Computed values

We ran evGW0 on GeS2 (space group Ibam, No. 72) and found that its theoretical electronic band gap is 3.86 eV. Measurements on GeS2 (amorphous) find an optical gap of 3.07 eV (298 K, Tauc gap). We ran r2SCAN+rVV10 on LiSnSe2 (space group Cm, No. 8) and found that its theoretical electronic band gap is 1.70 eV. We ran G0W0 with spin-orbit coupling on Mg2Ta2O7 (space group P2_1/c, No. 14) and found that its theoretical electronic band gap is 5.78 eV. When MgCdSi2P4 (space group I-4, No. 82) is calculated with hybrid DFT (HSE06), the theoretical electronic band gap is 2.11 eV. When Th2BeB10 (space group Pbam) is calculated with hybrid DFT (HSE06), the theoretical electronic band gap is 0.00 eV. When Ba11Cd6Sb12 (space group C2/m, No. 12) is calculated with G0W0 with spin-orbit coupling, the theoretical electronic band gap is 0.68 eV. We ran hybrid DFT (HSE06) on Ba4AsBr5 (space group Immm, No. 71) and found that its theoretical electronic band gap is 2.20 eV. When Ca2NbO4 (space group Pbca, No. 61) is calculated with r2SCANh, the theoretical electronic band gap is 1.28 eV. When Mg2Ga2Se5 (space group P-3m1, No. 164) is calculated with r2SCAN+rVV10, the theoretical electronic band gap is 0.94 eV. When YNiP2 (space group Pnma, No. 62) is calculated with DFT (r2SCAN), the theoretical electronic band gap is 0.00 eV. When CdSn2As2 (space group R-3m) is calculated with HSE06 with spin-orbit coupling, the theoretical electronic band gap is 0.00 eV. We ran DFT (r2SCAN) on Ti4MnRu3 (space group P4/mmm, No. 123) and found that its theoretical electronic band gap is 0.00 eV. We ran hybrid DFT (HSE06) on Na3LaO3 (space group Pm-3m) and found that its theoretical electronic band gap is 2.33 eV. When K2Pb3MnO8 (space group R3m, No. 160) is calculated with hybrid DFT (HSE06), the theoretical electronic band gap is 1.31 eV. We ran hybrid DFT (HSE06) on bixbyite Tm2O3 (remark: 4f levels left out) and found that its theoretical electronic band gap is 5.63 eV. In the lab, Tm2O3 (Ia-3) shows a band gap of 5.4 eV. When CoNb3S6 (space group P6_322, No. 182) is calculated with DFT (r2SCAN), the theoretical electronic band gap is 0.00 eV. When CoNb3S6 (P6322) is measured, the band gap is 0 eV (metallic, no gap). We ran hybrid DFT (HSE06) on GdAuTe2 (space group P3m1) and found that its theoretical electronic band gap is 0.98 eV. We ran hybrid DFT (HSE06) on Y2MnSe4 (space group Fd-3m, No. 227) and found that its theoretical electronic band gap is 2.09 eV. We ran hybrid DFT (HSE06) on Zn2SiO5 (space group Imm2, No. 44) and found that its theoretical electronic band gap is 4.46 eV. When hexagonal Li2O2 (space group P63/mmc) is calculated with hybrid DFT (HSE06), the theoretical electronic band gap is 4.44 eV. As measured, it has an optical gap of 3.0 eV (powder, 295 K, UV/Vis diffuse reflectance). When Cu2MgIn2S5 (space group Cm, No. 8) is calculated with HSE06 with spin-orbit coupling, the theoretical electronic band gap is 1.25 eV. We ran DFT (r2SCAN) on PbAs2O6 (space group P-31m, No. 162) and found that its theoretical electronic band gap is 3.03 eV. When CaV2O6 (space group C2/m, No. 12) is calculated with GW (G0W0 from r2SCAN), the theoretical electronic band gap is 5.14 eV. We ran hybrid DFT (HSE06) on rutile ZnF2 (space group P4_2/mnm, No. 136) and found that its theoretical electronic band gap is 6.16 eV. As measured, ZnF2 (P42/mnm) has a band gap of 7.0 eV. We ran hybrid DFT (HSE06) on LiAlTiO4 (space group Imma, No. 74) and found that its theoretical electronic band gap is 4.34 eV. We ran DD-RSH-CAM with spin-orbit coupling on Ga2GeS (space group I-42d, No. 122) and found that its theoretical electronic band gap is 1.62 eV. When Zr5Ir3H (space group P6_3/mcm, No. 193) is calculated with DFT (r2SCAN), the theoretical electronic band gap is 0.00 eV. When Ba2Ta5O9 (space group P4/mmm) is calculated with DFT (r2SCAN), the theoretical electronic band gap is 0.00 eV. When PrPd2P2 (space group I4/mmm) is calculated with DFT (r2SCAN) (remark: 4f levels left out), the theoretical electronic band gap is 0.00 eV. We ran r2SCAN+rVV10 on InSb3Se6 (space group P2_1/m, No. 11) and found that its theoretical electronic band gap is 0.36 eV. When C4N4Te (space group P2_12_12_1, No. 19) is calculated with hybrid DFT (HSE06), the theoretical electronic band gap is 2.25 eV. We ran hybrid DFT (HSE06) on Rb2S5 (space group P2_12_12_1, No. 19) and found that its theoretical electronic band gap is 2.77 eV.